Measurements on bulk BiS2 (C2/m) find an optical gap of 1.1 eV (at an unstated temperature, by UV-Vis-NIR spectroscopy).
Task: estimate the GLLB-SC result for the BiS2 (001) surface (C2/m, monoclinic) (film 4.4 angstroms in thickness).
Answer: computed electronic band gap 3.0 eV

Q: What does PBEsol give for Ti2HgSn (Pmmm, orthorhombic)?
A: The computed electronic band gap is 0.0 eV.

Task: estimate the MS2 result for SrMg2FeH8 (P-3m1, trigonal).
Answer: computed electronic band gap 2.7 eV

When bulk AlP (F-43m) is measured, the band gap is 2.45 eV (300 K).
Q: What does HSE06 give for the (110) surface of zinc-blende AlP (F-43m) (3.9 Å film)?
A: The computed electronic band gap is 3.1 eV.